LaIr4Ge3P9 (R3) / DFT-r2SCAN / calculated band gap: 0.2 eV
Bi2Sn2O7 (I-42d), gap: HSE06, wavelength: 193, period: 100, width: 30, height: 150 / r2SCAN with the gap of HSE06, with independent particles / film's refractive index n at 193 nm: 2.74 / film's extinction coefficient k at 193 nm: 1.19
HfAl2Si (I4/mmm), (112) surface / DFT-r2SCAN / surface energy: 1.3 J/m2
trigonal CaNd₂NS₂ (P3̄m1, no. 164) / DFT-r2SCAN / density: 5.36 g/cm³ / energy above competing phases: 16 meV/atom / states at Fermi level: 0.22 per eV per atom
ZB indium phosphide / r2SCAN+rVV10 / bulk modulus: 71 GPa; vs experiment: bulk modulus = 71 GPa (from measured elastic constants)
tetragonal ReAlSi (I4mm, no. 107) / r2SCAN+rVV10 / bulk modulus: 227 GPa
TiO2-OI (Pbca) / r2SCANh / electronic permittivity: 6.60 / lowest optical vibration at Γ: 119 cm⁻¹ / highest vibration at Γ, with the longitudinal shift: 860 cm⁻¹; vs experiment: TiO2 (P42/mnm): electronic permittivity = 6.34 (average over crystal directions)
monoclinic Pb₄HfMo₃O₁₅ (P2₁, no. 4) / r2SCAN+U / volume: 15 Å³/atom
CoAl3 (P63/mmc), (10-11) surface, no spin / DFT-r2SCAN / work function: 4.2 eV
Mg10N (R-3m) / DFT-r2SCAN / phonon-limited resistivity at 300 K: 10 μΩ cm
KNaTaWO6 (R-3m) / DFT-r2SCAN / net moment: 0.0 μB/atom
tetragonal Sc₄NbN₅ (I4/m, no. 87) / DFT-r2SCAN / resistivity times mean free path: 14.3 10⁻¹⁶ Ω m² / resistivity times mean free path, along the best axis: 10.1 10⁻¹⁶ Ω m² / resistivity times mean free path, along the worst axis: 18.2 10⁻¹⁶ Ω m² / spin polarisation of the current, negative for the minority spin: 0.00 %